First-principles data

compound; symmetry; case; theory; remark; result; lab value
beta-brass (CuZn); Pm-3m; -; r2SCAN; -; "theoretical density 8.561 g/cm3; ⟨dNN⟩ 2.532 Å; lattice constant a 2.924 Å; average nearest-neighbor distance at the 8-coordinate Cu site 2.532 Å"; density = 8.32 g/cm³ (zhanghengite, calculated from X-ray cell), a = 2.951 Å (CsCl type (B2))
Hf2PdPtGeSi; Pmm2; -; PBEsol; -; heat of formation -0.97 eV atom⁻¹; -
melonite (NiTe2); -; ε_biax = -2% in the (0001) plane; LDA; without LO-TO splitting; highest Γ-point phonon frequency 233 cm^-1; -
TaC; P-6m2; on the lattice of TaN; PBEsol; -; "elastic stiffness coefficient c13 201.8 GPa; elastic stiffness coefficient c33 881.0 GPa; elastic stiffness coefficient c44 113.5 GPa; Poisson's ratio νH in the Hill approximation 0.311; longitudinal wave velocity of the polycrystalline aggregate 6.422 km s⁻¹; S-wave velocity of the polycrystalline material 3.365 km s⁻¹"; unstrained TaC (Fm-3m): Poisson's ratio = 0.24 (experiment of Brown et al. 1966)
Sr2ZrSnO6; P4/mbm; -; RPBE; doubtful: it includes the strain energy of another functional's geometry; energy relative to the ordered I4/m structure 8.706 meV atom⁻¹; -
FeCoSn2; P6/mmm; -; PBEsol; -; net spin moment 0.41 μB/atom; -
perovskite-type GdRh3B; -; [110]–[001] shear strain: +4.5%; PBEsol; -; "⟨dNN⟩ 2.245 Å; minimum first-shell distance around Rh 2.082 Å; maximum first-shell bond length around rhodium 2.082 Å"; -
Mn2NCl; P3m1; -; RPBE; -; net spin moment 0.84 μB/atom; -